Simulation summary

Compound & Symmetry & Case & Functional & Result & experimental value \\
\hline
IrMgSc$_{2}$ & No. 123 & (110)-plane biaxial strain: -0.5% & OFR2 & DOS within ~0.2 eV of E$_{F}$ 0.582 states/eV per atom; avg. Fermi velocity v$_{F}$ 3.937 10⁵ m/s; energy relative to the unstrained structure 0.114 meV/atom; average of the two in-plane principal stresses (tension taken as positive) -0.493 GPa & - \\
C$_{2}$H$_{5}$NO$_{2}$ & No. 1 & pressurized to 4 GPa & r2SCAN+D3(BJ) & mean atomic volume 6.7 Å^3/atom & C2H5NO2 (P1) at ambient pressure: volume = 7.68 Å³/atom (100 K, diffraction) \\
CCdFKO$_{3}$ & No. 187 & - & PBEsol+D3(BJ) & calculated energy gap 2.07 eV & optical gap = 5.11 eV (powder, diffuse reflectance) \\
BiKN$_{2}$ & No. 227 & - & r2SCAN & ρ 4.294 g/cc; mean NN distance 2.524 Å; lattice constant a 9.488 Å; ⟨d$_{NN}$⟩ (Bi site, 4-fold coordination) 2.054 Å & - \\